{"formula": "monoclinic LiCuGa₂O₄ (0 0 1) surface", "sg": "Pc", "xc": "r2SCAN", "E_surf [J m⁻²]": 1.21}
{"formula": "orthorhombic Th₃Sb₂Te", "sg": "Immm", "xc": "r2SCAN", "compression modulus [GPa]": 83}
{"formula": "Ag4Hg3Sn2Se9", "sg": "P1", "case": "(1-10) surface", "xc": "r2SCAN+rVV10", "E_surf [J m⁻²]": 0.33}
{"formula": "orthorhombic ScZr₂VN₄", "sg": "Cmmm", "xc": "r2SCAN", "theoretical band-gap energy [eV]": 0.00}
{"formula": "chalcopyrite CuAlTe₂ (1 1 0) surface", "xc": "r2SCAN", "E_surf [J m⁻²]": 0.39}
{"formula": "rhombohedral LiDyTe₂", "sg": "R-3m", "case": "interstitial H (Hᵢ)", "xc": "the study of a defect (r2SCAN+rVV10, against HSE06's band edges)", "energy of formation of the defect with the Fermi energy at the gap centre, in the growth limit that favours it [eV]": 1.73, "H⁺ interstitial formation energy at the valence band edge [eV]": 1.20}
{"formula": "monoclinic Tl₉GaTi₃O₁₂", "sg": "Pm", "xc": "HSE06", "theoretical direct band gap [eV]": 2.43, "theoretical Eg (with SOC) [eV]": 2.25}
{"formula": "monoclinic CsCa₂W₂ReO₁₂", "sg": "C2/c", "xc": "r2SCAN", "theoretical density [g/cc]": 5.85, "E_compound − E_competing phases [meV atom⁻¹]": 43, "cohesive energy (E_coh) [eV/atom]": 6.03}
{"formula": "SiC", "sg": "P63", "xc": "HSEsol", "theoretical band-gap energy [eV]": 3.17, "expt.": "SiC (6H, P63mc): band gap 2.9 eV (300 K, indirect)"}
{"formula": "rhombohedral MgZrS₃", "sg": "R-3", "xc": "r2SCAN+rVV10", "theoretical density [g/cc]": 3.37, "E_compound − E_competing phases [meV atom⁻¹]": 34, "cohesive energy (E_coh) [eV/atom]": 5.11}
{"formula": "Hf2(CN2)N2", "sg": "P-3m1", "xc": "HSE06", "E_form [eV/atom]": -1.17}
{"formula": "orthorhombic Y₂PtGe₆", "sg": "Cmce", "case": "elements: metals", "xc": "r2SCAN", "formation energy of the most stable exchange antisite pair [eV]": 1.16}
{"formula": "monoclinic MnSn₂O₅", "sg": "Cc", "xc": "HSE06", "E_form [eV/atom]": -1.71}
{"formula": "BiO2", "sg": "Pnna", "xc": "HSE06", "theoretical band-gap energy [eV]": 2.33, "expt.": "BiO2 (C2/c): optical gap 2.0 eV (at an unstated temperature)"}
{"formula": "hexagonal Sc₂Hf₃Si₃ (11-22) surface", "sg": "P6₃/mcm", "xc": "r2SCAN", "workfunction [eV]": 3.68}
{"formula": "trigonal AlSi₂C₂N", "sg": "P3m1", "xc": "HSE06", "theoretical direct band gap [eV]": 2.09}